First-principles data

At the PBEsol+SOC level, MnAu2 in I4/mmm (on the lattice of TiAu2) shows a net spin moment of 1.34 μB per atom. In the lab, unstrained MnAu2 (tetragonal, I4/mmm) shows a saturation moment per atom of 1.13 μB (in a saturating field, field-induced ferromagnetic state, fields up to 300 kOe, pulsed-field magnetization).

At the PBE0 level, Cu₂NiSiO₄ in P2/m, monoclinic (+1.6% axial strain in the [001] direction) shows a net spin moment of 0.25 μB per atom.

According to r²SCAN, MnHgCl₂ in C2/m, monoclinic ((010) biaxial strain, ε∥ = +2.4%, ε⊥ = 0) has a net spin moment of 0.00 μB per atom.

At the GGA-PBEsol level, VCo₂ in Immm, orthorhombic (lattice parameters set to WCo₂ values) shows a net spin moment of 0.53 μB per atom.

According to r²SCAN, MoVFeAl in P4mm (on the lattice of MoMnFeAl) has a net spin moment of 0.67 μB per atom.

At the r²SCANh level, KOsF₆ (potassium hexafluoroosmate(V)) in R3̄, rhombohedral shows a net spin moment of 0.38 μB per atom.

According to GGA-PBEsol, MnGaO₃ in P6₃/mmc, hexagonal (lattice parameters set to NiGaO₃ values) has a net spin moment of 0.80 μB per atom.

At the GGA-PBEsol level, MoNiCuAl in F-43m (on the lattice of TiNiCuAl) shows a net spin moment of 0.19 μB per atom.

According to LDA+SOC, CrNiP in P6̄2m, hexagonal has a net spin moment of 0.45 μB per atom. Measurements on CrNiP (Pnma) find a net moment of 0.272 μB/atom (with 9.7% by weight of a second CrNiP phase, at 4.2 K, from an Arrott plot of magnetisation, on a polycrystal).

According to r²SCAN, ErPtBi in F-43m (+2% biaxial strain in the (001) plane, other dimensions held) has a net spin moment of 0.97 μB per atom.

According to mTASK, Cs2MoOBr5 in I4mm has a net spin moment of 0.11 μB per atom.

According to GGA-PBEsol, LuNi in Pm3̄m, cubic (lattice parameters set to ScNi values) has a net spin moment of 0.00 μB per atom.

According to PBEsol+SOC, GdVO₄ (gadolinium orthovanadate) in P2/c, monoclinic (lattice parameters set to GdTaO₄ values) has a net spin moment of 1.16 μB per atom.

According to TM, BiCrF₆ in R3̄, rhombohedral has a net spin moment of 0.38 μB per atom.

According to HSE, Mn₃Co₄Ge in I4/mmm, tetragonal ((100) biaxial strain, ε = -0.8%) has a net spin moment of 2.19 μB per atom.

At the r²SCAN+SOC level, VWS₄ in Amm2, orthorhombic (lattice parameters set to NbWS₄ values) shows a net spin moment of 0.16 μB per atom.